Crystal  Symmetry  System  Theory  Volume per atom [Å³/atom]  observed
Lu8Bi7O28(AsO4)  C2  -  r2SCANh  12  -
Ca2AgGa  Amm2  -  r2SCAN  26  -
L12 Fe3Ge  -  -  r2SCAN  12  Fe3Ge (P63/mmc): volume 12.21 Å³/atom (diffraction)
CaCdHf2O6  R3  -  r2SCAN  13  -
ZrB4  P4/mbm  spin polarisation off  r2SCAN+rVV10  9  -
Zn(NO3)2·2H2O  P21/c  -  r2SCAN+D4  9  volume 9.81 Å³/atom (diffraction)
baddeleyite-type tantalum oxide nitride  -  -  r2SCAN+rVV10  11  volume 10.66 Å³/atom (diffraction)
SmTaN2  Pnma  -  r2SCAN  13  -
Na3AlAs2  Ibam  -  r2SCAN  24  -
Hf15RuO32  P1  -  r2SCAN  11  -
Bi3GaO6  Cmc21  -  r2SCANh  15  -
CsCdP  P63/mmc  -  r2SCAN  33  -
GdTa3O9  P21/m  -  r2SCAN  13  -
In2BiTe  P-3m1  -  r2SCAN+rVV10  37  -
SrFe2Sb2O8  P21/c  -  r2SCAN+U  15  -
YTi4N6  Cmcm  -  r2SCAN  10  -